{"formula": "Ta2WN3", "sg": "Cm", "xc": "BEEF-vdW", "average volume per atom [Å³ per atom]": 11}
{"formula": "GaN", "sg": "R3m", "case": "pressure: 2.5 GPa", "experimental value": "GaN (P63mc) at ambient pressure: volume 11.52 Å³/atom (diffraction)", "xc": "GGA-PBEsol", "average volume per atom [Å³ per atom]": 11}
{"formula": "NbCoGe", "sg": "P4/nmm", "xc": "MACE-MPA-0 (machine-learned potential)", "average volume per atom [Å³ per atom]": 14}
{"formula": "RbNa2P", "sg": "Pmmn", "xc": "AM05", "average volume per atom [Å³ per atom]": 30}
{"formula": "Mg6In2N", "sg": "Fm-3m", "xc": "rev-vdW-DF2", "average volume per atom [Å³ per atom]": 19}
{"formula": "LiAg2NbSeS3", "sg": "Cm", "xc": "optB88-vdW", "average volume per atom [Å³ per atom]": 28}
{"formula": "Li2InAlSeS3", "sg": "Cm", "xc": "HSE", "average volume per atom [Å³ per atom]": 22}
{"formula": "Pd5Au", "sg": "P4/mmm", "xc": "GGA-PBEsol", "average volume per atom [Å³ per atom]": 15}